{"compound": "V2Fe3NiZn6 intermetallic", "space_group": "I4mm, No. 107", "method": "DFT (r2SCAN)", "remark": "doubtful", "formation energy [eV per atom]": -0.05}
{"compound": "ScIn2AlGaN5", "space_group": "Cm", "method": "DFT (PBEsol)", "formation energy [eV per atom]": -0.70}
{"compound": "Li3Al2GaS6", "space_group": "Cm", "method": "DFT (PBEsol)", "formation energy [eV per atom]": -1.13}
{"compound": "C54 TiSi2", "space_group": "Fddd, No. 70", "method": "AM05", "remark": "doubtful: it includes the strain energy of another functional's geometry", "formation energy [eV per atom]": -0.71, "measured": "formation enthalpy = -160 kJ/mol (mass spectrometry)"}
{"compound": "Fe4Pt5 intermetallic", "space_group": "I4/mmm, No. 139", "method": "PET-OMat-S (machine-learned potential)", "formation energy [eV per atom]": -0.18}
{"compound": "SrMg2Rh", "space_group": "R3m", "method": "r²SCAN-L", "remark": "doubtful: it includes the strain energy of another functional's geometry", "formation energy [eV per atom]": -0.25}
{"compound": "FrRbK2Br3Cl", "space_group": "Pm, No. 6", "method": "MS1", "formation energy [eV per atom]": -1.94}
{"compound": "Rh4Cu3NiAl4 intermetallic", "space_group": "Amm2, No. 38", "method": "N12", "formation energy [eV per atom]": -0.25}
{"compound": "Ca2Ag intermetallic", "space_group": "P-62m, No. 189", "method": "hybrid DFT (HSE06)", "remark": "doubtful: it includes the strain energy of another functional's geometry", "formation energy [eV per atom]": -0.20}
{"compound": "Ca8CuNi3 intermetallic", "space_group": "Pm, No. 6", "method": "BEEF-vdW", "remark": "doubtful: it includes the strain energy of another functional's geometry", "formation energy [eV per atom]": -0.13}
{"compound": "AlInGa2PSb3", "space_group": "Pm, No. 6", "method": "DFT (PBEsol)", "formation energy [eV per atom]": -0.11}
{"compound": "PbAl2TiO6 (lead aluminum titanium oxide)", "space_group": "C2/c, No. 15", "method": "hybrid DFT (HSE06)", "formation energy [eV per atom]": -2.68}
{"compound": "Zr4Ta4Rh intermetallic", "space_group": "I4/mmm, No. 139", "method": "hybrid DFT (HSE06)", "formation energy [eV per atom]": 0.05}
{"compound": "Mg3Y2 intermetallic", "space_group": "P4/mmm, No. 123", "method": "DFT (r2SCAN)", "formation energy [eV per atom]": -0.10}
{"compound": "YAuSi", "space_group": "P-62m", "method": "r²SCAN+rVV10+SOC", "remark": "doubtful: it includes the strain energy of another functional's geometry", "formation energy [eV per atom]": -0.89}
{"compound": "AgPd7Al intermetallic", "space_group": "Imm2, No. 44", "method": "LAK", "remark": "doubtful: it includes the strain energy of another functional's geometry", "formation energy [eV per atom]": -0.22}
{"compound": "Ti2BN", "space_group": "Cmcm, No. 63", "method": "hybrid DFT (HSE06)", "remark": "doubtful: it includes the strain energy of another functional's geometry", "formation energy [eV per atom]": -1.43}
{"compound": "Nb3WCN3", "space_group": "P3m1, No. 156", "method": "MACE-MPA-0 (machine-learned potential)", "formation energy [eV per atom]": -0.70}
{"compound": "ScHfIrPd intermetallic", "space_group": "F-43m, No. 216", "method": "r²SCAN+SOC", "remark": "doubtful: it includes the strain energy of another functional's geometry", "formation energy [eV per atom]": -0.96}
{"compound": "Fe3Co3Ni intermetallic", "space_group": "I4mm, No. 107", "method": "PET-OMat-S (machine-learned potential)", "formation energy [eV per atom]": 0.01}
{"compound": "PtCoNiCuRu4", "space_group": "I4mm, No. 107", "method": "SevenNet-l3i5 (machine-learned potential)", "formation energy [eV per atom]": 0.20}
{"compound": "LaZnAs2", "space_group": "P4/nmm", "method": "GAM", "remark": "doubtful: it includes the strain energy of another functional's geometry", "formation energy [eV per atom]": -0.40}
{"compound": "BaAu2ZnIn", "space_group": "I-4m2", "method": "PET-OMat-S (machine-learned potential)", "formation energy [eV per atom]": -0.53}
{"compound": "Rb2Cd2SSe2", "space_group": "C2/m, No. 12", "method": "DFT (r2SCAN)", "formation energy [eV per atom]": -1.08}